First-principles data

Pt3PdSi4 (Pm, no. 6) was studied in r²SCAN, where its cell volume per atom equals 15.0 A^3/atom.
Within GFN1-xTB (tight binding), w-indium(III) nitride (+1.5% (0001) biaxial strain) is found to have a cell volume per atom of 17.7 A^3/atom. Experiment gives unstrained InN (P63mc) a volume of 15.39 Å³/atom (diffraction).
In6GaAlN8 (P3m1, no. 156) (+3% (0001) biaxial strain) was studied in LDA, where its half-trace of the in-plane stress tensor (compression negative) equals 8.244 GPa.
RuIrCo (P3m1, no. 156) was studied in GGA-PBEsol, where its a equals 2.642 Å, its length of lattice vector c equals 6.326 Å, its volumetric mass density equals 15.29 g/cm^3, its mean NN distance equals 2.555 Å, its shortest bond length from Ru to its first coordination sphere equals 2.536 Å and its longest Ru–neighbour distance in the first coordination sphere equals 2.681 Å.
MoTeSe (R3m, no. 160) (+2% (0001) biaxial strain) was studied in optB88-vdW, where its energy relative to the unstrained structure equals 9.666 meV atom⁻¹ and its half-trace of the in-plane stress tensor (compression negative) equals 3.131 GPa.
Ga2PAs (P3m1) was studied in GW (G0W0 from PBEsol), where its calculated band gap E_g equals 1.52 eV. When Ga2PAs (alloy, F-43m) is measured, the band gap is 2.0 eV (300 K).
Within PBE+U, Sr2PVO6 (I4/mmm, no. 139) is found to have a largest local magnetic moment (spin contribution) of 1.860 μB.
C11b tungsten disilicide was studied in WC, where its cell volume per atom equals 13.5 A^3/atom. In the lab, it shows a volume of 13.48 Å³/atom (diffraction).